DFT-r2SCAN run on beta-GaN finished: calculated smallest direct gap = 2.169 eV [experimental value: band gap 3.3 eV (zincblende, 0 K)]
MACE-MPA-0 (machine-learned potential) run on ZnSiN2 [P-6m2, hexagonal] finished: lowest optical phonon at the zone centre (negative if imaginary) = -444.5 cm⁻¹
MACE-MPA-0 (machine-learned potential) run on CdO [F-43m], +2% biaxial strain in the (110) plane, other dimensions held finished: energy relative to the unstrained cell = 8.030 meV/atom, mean in-plane stress, positive in tension = 3.627 GPa
r2SCAN+rVV10 run on GeSn2ZnO4 [P4mm] finished: calculated smallest direct gap = 1.956 eV
DFT-PBEsol run on Nb2CrSe4 [C2/m, monoclinic], +1% uniaxial strain along [100] (remark: doubtful) finished: lattice constant a = 13.45 Å, lattice constant b = 3.333 Å, lattice constant c = 6.226 Å, density = 7.292 g/cm³, mean distance to the nearest neighbour = 2.480 Å, shortest distance from Nb to its first shell of neighbours = 2.558 Å [experimental value: Nb2CrSe4 (C2/m): a = 14.03, b = 3.481, c = 6.28 Å (diffraction, on the paper's own axes)]
DFT-HSE06 run on HfSSe [P63mc] finished: calculated smallest direct gap = 2.401 eV
HSE06@PBE run on SnSe2, 2D sheet, +2.4% biaxial strain in its plane finished: ionization potential = 6.7 eV
DFT-HSE06 run on ZrSSe, 2D sheet finished: electron affinity = 4.9 eV
DFT-PBE run on MgCdSe2 [P3m1, trigonal], P3m1 order with 12% unlike pairs finished: energy relative to the P63mc order = -1.824 meV/atom
DFT-PBEsol run on Mg3In2GeO8 [Cm] finished: mean distance from the Mg site to its first shell of neighbours = 2.000 Å
LAK run on W3MoSi8 [P2/m] (remark: doubtful: it includes the strain energy of another functional's geometry) finished: formation energy = -0.3 eV/atom
WC run on Ta8Nb2C5 [C2/m, monoclinic] finished: calculated band gap = 0.0 eV
rigid-ion Morse (force field) run on SnSi2O6 [C2, monoclinic] finished: volume = 15 Å³/atom
vdW-DF-C09 run on Te-I, at 4.5 GPa (remark: without LO-TO splitting) finished: highest zone-center phonon = 139 cm-1 [experimental value: Te (trigonal, P3121) at ambient pressure: highest zone-centre phonon 140 cm⁻¹ (300 K, Raman scattering)]
GFN1-xTB (tight binding) run on GaAlP2 [P3m1, trigonal], +0.8% uniaxial strain along [0001] finished: energy relative to the unstrained cell = 0.576 meV/atom, uniaxial stress, positive in tension = 1.044 GPa
EAM (force field) run on CoFe [C2/m], +1.5% uniaxial strain along [010] finished: volume = 11 Å³/atom [experimental value: unstrained CoFe (Pm-3m): volume 11.66 Å³/atom (diffraction)]